Task: estimate the HSE06 hybrid DFT result for Zn3S2Se (space group R3m).
Answer: computed band gap 2.78 eV

Q: What does HSE06 hybrid DFT give for Cu$_{2}$IrGa (space group P4/mmm, #123)?
A: The computed band gap is 0.00 eV.

Q: What does DFT (PBEsol) give for HfZr$_{2}$Cu (space group P4/mmm, #123) (+1.6% (001) biaxial strain, out-of-plane dimension fixed)?
A: The computed band gap is 0.00 eV.

Task: estimate the r2SCANh result for CdHgMg$_{4}$S$_{6}$ (space group P3m1, #156).
Answer: computed band gap 2.15 eV

Task: estimate the DFT-LDA result for BaZnIn$_{3}$ (space group I-4m2, #119).
Answer: computed band gap 0.00 eV

Task: estimate the DD-r2SCANH result for ordered Ge$_{0.5}$Si$_{0.5}$O$_{2}$ (space group Cc, #9).
Answer: computed band gap 9.42 eV

Task: estimate the HISS result for TiMo2AlC2 (space group P63/mmc).
Answer: computed band gap 0.00 eV

Q: What does HSE06 hybrid DFT give for GaAl$_{6}$P$_{4}$As$_{3}$ (space group R3m, #160)?
A: The computed band gap is 2.03 eV.

Measurements on Mg0.25Zn0.75S (alloy, P63mc) find a band gap of 3.95 eV (film, 300 K, optical transmission).
Q: What does HSE06 hybrid DFT give for ordered Mg$_{0.25}$Zn$_{0.75}$S (space group P3m1, #156)?
A: The computed band gap is 3.47 eV.

When SrZnO2 (Pnma) is measured, the band gap is 3.95 eV (nanostructure, optical absorption edge).
Task: estimate the DD-r2SCANH result for strontium zincate (space group Pnma, #62) (at 4 gigapascals).
Answer: computed band gap 5.16 eV

Q: What does DFT (PBEsol) give for Cu$_{5}$Al (space group Cmmm, #65)?
A: The computed band gap is 0.00 eV.

Task: estimate the HSE06 hybrid DFT result for ordered K$_{0.5}$Na$_{0.5}$ZnSb (space group P-3m1, #164).
Answer: computed band gap 1.46 eV

Task: estimate the HSE06 hybrid DFT result for HfSH$_{2}$ (space group R3m, #160).
Answer: computed band gap 1.05 eV

Task: estimate the r2SCAN+D3(BJ) result for Y4O4I3Br (space group Cm).
Answer: computed band gap 2.55 eV

Task: estimate the r2SCAN50+SOC result for In$_{7}$As$_{6}$Sb (space group R3m, #160).
Answer: computed band gap 1.53 eV

Task: estimate the HSE06 hybrid DFT result for Y$_{4}$InZn (space group P4/mmm, #123).
Answer: computed band gap 0.00 eV

Task: estimate the BLYP result for Sn5S2Se2Te (space group R3m) (+2.4% biaxial strain in the (10-10) plane, other dimensions held) (remark: doubtful: the cells may differ in a second way, such as a distortion that only some of them made, so their differences needn't come from the stated change).
Answer: computed band gap 0.32 eV

Q: What does HSE06 hybrid DFT give for Na4ZnAs2 (space group R-3m)?
A: The computed band gap is 1.17 eV.

Experiment gives unstrained Si (orthorhombic o-Si24 (CAS zeolite type), Cmcm) a band gap of 1.3 eV (quasidirect, approximate).
Q: What does DFT (PBEsol) give for open-framework Si (Si24) (space group Cmcm) (-0.5% biaxial strain in the (010) plane)?
A: The computed band gap is 0.38 eV.

Task: estimate the HSE12s result for Al$_{2}$SnSe (space group I-42d, #122) (keeping the Al$_{2}$SnTe lattice).
Answer: computed band gap 0.88 eV

Task: estimate the HSE06 hybrid DFT result for ordered Mg$_{0.5}$Zn$_{0.5}$S (space group R3m, #160) (-4.5% (0001) biaxial strain, out-of-plane dimension fixed).
Answer: computed band gap 4.00 eV

Task: estimate the PBEsol+DMFT result for Na3MnH6 (space group R-3) (-2.4% biaxial strain in the (11-20) plane).
Answer: computed band gap 0.69 eV

Task: estimate the r2SCAN meta-GGA result for Pb3MgGeTe5 (space group R3m) (on the lattice of Pb3MgSnTe5).
Answer: computed band gap 1.00 eV

Q: What does DD-r2SCANH+SOC give for potassium antimony hexafluoride (space group R-3, #148)?
A: The computed band gap is 11.91 eV.

In the lab, SrNbNO2 (perovskite) shows an optical gap of 1.8 eV (powder, approximate value).
Q: What does r2SCAN0 give for SrNbNO$_{2}$ (space group I4cm, #108)?
A: The computed band gap is 3.79 eV.

Q: What does r2SCAN meta-GGA give for Mg$_{2}$AuRh (space group P4/mmm, #123)?
A: The computed band gap is 0.00 eV.

Task: estimate the DFT-LDA result for HfVW (space group P3m1, #156).
Answer: computed band gap 0.00 eV

Task: estimate the HSE06 hybrid DFT result for LiHfIrGe (space group F-43m, #216) (+4.5% shear deformation between [001] and [110]).
Answer: computed band gap 1.75 eV

Task: estimate the HSE06 hybrid DFT result for GaAl$_{2}$BAs$_{4}$ (space group P3m1, #156).
Answer: computed band gap 0.71 eV

As measured, unstrained Si3N4 (cubic spinel, Fd-3m) has a band gap of 4.8 eV (powder, soft X-ray absorption and emission spectroscopy).
Q: What does HSE06 hybrid DFT give for γ-trisilicon tetranitride (+3.6% shear deformation between [001] and [110])?
A: The computed band gap is 4.33 eV.

Experimentally, Ge0.6Si0.4 (alloy, amorphous) has an optical gap of 1.53 eV (film, hydrogenated (about 10 at.% H), E04 gap (absorption 10^4 cm-1), photothermal deflection spectroscopy).
Task: estimate the DFT-LDA result for ordered Ge$_{0.6}$Si$_{0.4}$ (space group Imm2, #44).
Answer: computed band gap 0.27 eV

Task: estimate the AM05 result for SrMgInZn (space group R3m, #160) (keeping the SrMgAgZn lattice).
Answer: computed band gap 0.00 eV